Calculated properties

| crystal | symmetry | case | functional | volume per atom [Å³ per atom] | lab value |
|---|---|---|---|---|---|
| trigonal In2NAs | P3m1 | - | r2SCAN meta-GGA | 21.5 | - |
| tetragonal Rh2CoAl3 | P4/mmm | - | GGA-PBEsol | 12.5 | - |
| cubic ScIrCoIn | F-43m | - | PET-OMat-S (machine-learned potential) | 16.1 | - |
| ZrS | P4/nmm | +1.6% biaxial strain in the (110) plane | rSCAN | 18.4 | unstrained ZrS (P4/nmm): volume = 19.88 Å³/atom (diffraction) |
| orthorhombic PbMgSnS3 | Imm2 | - | revTPSS | 23.0 | - |
| LiTaF6 | Fm-3m | - | r2SCAN meta-GGA | 14.8 | - |
| orthorhombic KRbAg2O4 | Amm2 | under 10 GPa pressure | AM05 | 15.0 | - |
| La3Y3Au4Zn2 | I4/mmm | - | GGA-PBEsol | 23.9 | - |